Calculated properties

Rb2CdThSe4 (P2/m)
functional: PET-OMat-S (machine-learned potential)
remark: without LO-TO splitting
highest Γ-point phonon frequency: 170 cm⁻¹

Pd2AsTe (P-6m2)
functional: DFT-PBEsol
E_form: -0.32 eV atom⁻¹

scheelite-type CaMoO4 (I41/a), -2% biaxial strain in the (001) plane
functional: SCAN
energy relative to the unstrained structure: 6.440 meV atom⁻¹
average in-plane stress (tensile positive): -4.100 GPa

chalcopyrite AgInSe2 (I-42d), -4.5% uniaxial strain along [110], other dimensions held
functional: DFT-HSE06
remark: without LO-TO splitting
highest Γ-point phonon frequency: 222 cm⁻¹
lab value: unstrained AgInSe2 (I-42d): highest zone-centre phonon 219 cm⁻¹ (single crystal, polarised far-infrared reflectivity at room temperature)

Sr2Cu2MgO2Se2 (I4/mmm)
functional: DFT-r2SCAN
lowest ω_opt(Γ) (< 0 if imaginary): 36.34 cm⁻¹
average electronic part of the relative permittivity: 5.974
long-wavelength index of refraction (isotropic average): 2.444

Mg2Hg4Se5S (Cm)
functional: DFT-HSE06
mean separation ⟨d⟩ between sulfur and its 4 closest neighbors: 2.529 Å
mean separation ⟨d⟩ between selenium and its 4 closest neighbors: 2.642 Å

Cd3ZnTe4 (P3m1)
functional: DFT-r2SCAN
hole effective mass (harmonic mean over directions): 0.253 m_e

Ti2AlSiGe (Imm2)
functional: DFT-HSE06
remark: without LO-TO splitting
highest Γ-point phonon frequency: 466 cm⁻¹

Zr4AgGa (I422), -1.6% uniaxial strain along [100]
functional: MACE-MPA-0 (machine-learned potential)
lowest ω_opt(Γ) (< 0 if imaginary): 52.71 cm⁻¹

BaPdSn2 (R-3m)
functional: MACE-MPA-0 (machine-learned potential)
remark: without LO-TO splitting
highest Γ-point phonon frequency: 138 cm⁻¹

Cs3KH4O4 (P1)
functional: DFT-HSE06
remark: doubtful: it includes the strain energy of another functional's geometry
formation energy referenced to the Cmc21 phases of CsHO and KHO: 13.44 meV atom⁻¹

Cd2HgZnTe3S (Pmm2)
functional: Stillinger-Weber (force field)
B0: 52 GPa

MgCuZn2Se4 (I-42m), on the lattice of MgAgZn2Se4
functional: DFT-HSE06
remark: without LO-TO splitting
highest Γ-point phonon frequency: 241 cm⁻¹

MoSi3C4 (P3m1)
functional: optB88-vdW
remark: doubtful: it includes the strain energy of another functional's geometry
E_form: -0.03 eV atom⁻¹

NbTa (Cmmm)
functional: r2SCAN+D3(BJ)
volume: 17.8 Å3/atom

Ga2NAs (Pmc21)
functional: DFT-PBEsol
electronic density of states near the Fermi level (within about 0.4 eV): 0.064 states/eV per atom

Zr2TiVN4 (P3m1), on the lattice of Zr2TiNbN4
functional: vdW-DF3-opt2
electronic density of states near the Fermi level (within about 0.2 eV): 0.571 states/eV per atom

CMo2 (P-3m1)
functional: r2SCAN+SOC
electronic density of states near the Fermi level (within about 0.2 eV): 0.472 states/eV per atom

YNi4Sn (Cmmm)
functional: DFT-HSE06
B0: 140 GPa

CaZn3W4O16 (P2)
functional: PET-OMAD-S+D3(BJ) (machine-learned potential)
modulus of rigidity (Hill average): 48.63 GPa
modulus of elasticity (Hill average): 131.3 GPa
VRH Poisson's ratio: 0.350
polycrystalline longitudinal elastic wave velocity vl: 5.276 km/s
vt (polycrystal): 2.533 km/s
ΘD (elastic): 378.9 K

Pd4AgAu3 (R-3m)
functional: SevenNet-l3i5 (machine-learned potential)
volume: 16.7 Å3/atom

Zr4Si4SeS3 (I4mm)
functional: DFT-PBEsol
vt (polycrystal): 4.019 km/s
ΘD (elastic): 515.7 K

LuWO4 (Cmmm)
functional: DFT-PBEsol
remark: doubtful: a missing or small moment may come from starting with too little spin, or none
electronic density of states near the Fermi level (within about 0.2 eV): 0.475 states/eV per atom

NaAgS (P-6m2)
functional: MACE-MPA-0 (machine-learned potential)
E_form: -0.55 eV atom⁻¹

CaS2 (I4/mcm)
functional: DFT-r2SCAN
density: 2.752 g cm⁻³
mean distance to the closest neighbouring atom: 2.385 Å
unit-cell parameter a: 5.913 Å
lattice parameter c: 7.194 Å
Ca-site bond length averaged over the 8 nearest neighbours: 2.947 Å

La2NiZn (Amm2)
functional: DFT-HSE06
electronic density of states near the Fermi level (within about 0.2 eV): 0.718 states/eV per atom
average Fermi velocity: 2.552 10⁵ m/s

Sr2PbS4 (P21/m), on the lattice of Sr2GeS4
functional: DFT-PBEsol
remark: without LO-TO splitting
highest Γ-point phonon frequency: 360 cm⁻¹

CuAl4Si (I41/amd)
functional: DFT-r2SCAN
electrical resistivity at 300 K: 12.7 uOhm cm

GaBr2I (C2/m), at 2 GPa
functional: B3LYP
computed direct band gap: 4.065 eV

MgZnO2 (P-6m2), +2% biaxial strain in the (10-10) plane
functional: rigid-ion Morse (force field)
volume: 11.2 Å3/atom

BaSrGaGe (Amm2)
functional: r2SCAN+D3(BJ)-ATM+SOC
E_form: -0.63 eV atom⁻¹

CrSnO2 (P63/mmc)
functional: HISS
volume: 13.1 Å3/atom